Formula  Symmetry  Case  Method  Result  experimental value
tetragonal MgZr2Ti  P4/mmm  -  HISS+SOC  electronic density of states near the Fermi level (within about 0.2 eV) 0.529 states/eV per atom; Fermi-surface average of vF 3.084 10⁵ m/s  -
hexagonal CuInBi  P6_3mc  -  WC  electronic density of states near the Fermi level (within about 0.2 eV) 0.470 states/eV per atom  -
HfZr2Al  P4/mmm  -  GGA-PBEsol  electronic density of states near the Fermi level (within about 0.2 eV) 0.720 states/eV per atom; arithmetic mean of the Voigt and Reuss shear moduli 61.96 GPa; isotropic Young's modulus in the Voigt–Reuss–Hill (VRH) scheme 156.4 GPa; stiffness matrix element C11 163.0 GPa; stiffness matrix element C12 79.82 GPa; stiffness matrix element C13 84.36 GPa  -
tetragonal MgTiZn  P4/nmm  -  r2SCAN+SOC  electronic density of states near the Fermi level (within about 0.2 eV) 0.609 states/eV per atom  -
rhombohedral VNbC2  R-3m  -  r2SCAN-L  electronic density of states near the Fermi level (within about 0.2 eV) 0.460 states/eV per atom; Fermi-surface average of vF 4.584 10⁵ m/s  -
tetragonal Nb3Au2  I4/mmm  biaxially strained by +2.4% in the (001) plane, cell otherwise fixed  r2SCAN+rVV10  electronic density of states near the Fermi level (within about 0.2 eV) 0.660 states/eV per atom  -
trigonal TiMoSi2C4  P3m1  under 8 GPa  r2SCAN+SOC  electronic density of states near the Fermi level (within about 0.2 eV) 0.220 states/eV per atom  -
monoclinic CSi3  P2/m  -  GGA-PBEsol  electronic density of states near the Fermi level (within about 0.2 eV) 0.188 states/eV per atom  -
V6RuPd  Pm-3  -  r2SCAN meta-GGA  electronic density of states near the Fermi level (within about 0.2 eV) 0.771 states/eV per atom  -
hexagonal Pd5Zn  P-62m  -  HSE06 hybrid DFT  electronic density of states near the Fermi level (within about 0.2 eV) 0.865 states/eV per atom  -
cubic CuPd2In  Fm-3m  in the HfPd2In lattice  GGA-PBEsol  electronic density of states near the Fermi level (within about 0.2 eV) 0.454 states/eV per atom; Fermi-surface average of vF 7.480 10⁵ m/s  -
orthorhombic FeB  Cmcm  -  r2SCAN meta-GGA  electronic density of states near the Fermi level (within about 0.2 eV) 0.469 states/eV per atom; Fermi-surface average of vF 3.893 10⁵ m/s; spin polarization near the Fermi level -48.55 %; highest spin moment of any atom 2.041 μB  FeB (Pnma): ordered moment 1.1 μB (for Fe, 4 K, magnetisation)
tetragonal Zr4NiRu  I422  -  GGA-PBEsol  electronic density of states near the Fermi level (within about 0.2 eV) 1.354 states/eV per atom; arithmetic mean of the Voigt and Reuss shear moduli 18.73 GPa; isotropic Young's modulus in the Voigt–Reuss–Hill (VRH) scheme 53.57 GPa; stiffness matrix element C11 176.3 GPa; stiffness matrix element C12 154.5 GPa; stiffness matrix element C13 90.46 GPa  -
hexagonal Mo2Ga2C  P6_3/mmc  -  r2SCAN meta-GGA  electronic density of states near the Fermi level (within about 0.2 eV) 0.391 states/eV per atom  -
tetragonal SrAuZn2Ge  I4mm  in the CaAuZn2Ge lattice  HISS  electronic density of states near the Fermi level (within about 0.2 eV) 0.249 states/eV per atom  -
CaPd2Zn2  I4/mmm  -  HSE06 hybrid DFT  electronic density of states near the Fermi level (within about 0.2 eV) 0.296 states/eV per atom  -
tetragonal Si3CGe2  I-4m2  -  DFT-LDA  electronic density of states near the Fermi level (within about 0.2 eV) 0.080 states/eV per atom  -
rhombohedral CaTaN2  R-3m  -  GGA-PBEsol  electronic density of states near the Fermi level (within about 0.2 eV) 0.317 states/eV per atom; Fermi-surface average of vF 6.018 10⁵ m/s; arithmetic mean of the Voigt and Reuss shear moduli 156.5 GPa; isotropic Young's modulus in the Voigt–Reuss–Hill (VRH) scheme 377.6 GPa; stiffness matrix element C11 435.3 GPa; stiffness matrix element C12 101.5 GPa  -
tetragonal MgSc3Cu2  P4/mmm  in the MgSc3Ru2 lattice  AM05  electronic density of states near the Fermi level (within about 0.2 eV) 0.764 states/eV per atom  -
cubic LaAuF6  Fm-3m  -  PBEsol+U  electronic density of states near the Fermi level (within about 0.2 eV) 0.849 states/eV per atom  -
Nb3CrC4  Pm-3m  -2% biaxial strain in the (001) plane  GGA-PBEsol  electronic density of states near the Fermi level (within about 0.2 eV) 0.393 states/eV per atom; spin polarization near the Fermi level 11.77 %; highest spin moment of any atom 1.792 μB; energy difference ΔE with respect to the unstrained lattice 21.76 meV per atom; mean in-plane normal stress in the tension-positive convention -17.04 GPa  -
cubic Zn2CuAs  Fm-3m  -  HISS+SOC  electronic density of states near the Fermi level (within about 0.2 eV) 0.213 states/eV per atom; Fermi-surface average of vF 8.752 10⁵ m/s  -
cubic MgScYAl  F-43m  -  GGA-PBEsol  electronic density of states near the Fermi level (within about 0.2 eV) 0.625 states/eV per atom; Fermi-surface average of vF 3.261 10⁵ m/s; arithmetic mean of the Voigt and Reuss shear moduli 39.81 GPa; isotropic Young's modulus in the Voigt–Reuss–Hill (VRH) scheme 98.47 GPa; stiffness matrix element C11 85.88 GPa; stiffness matrix element C12 50.60 GPa  -
Zr2CS MAX phase  P6_3/mmc  (10-10) biaxial strain, ε = +3%  AM05  electronic density of states near the Fermi level (within about 0.2 eV) 0.211 states/eV per atom  -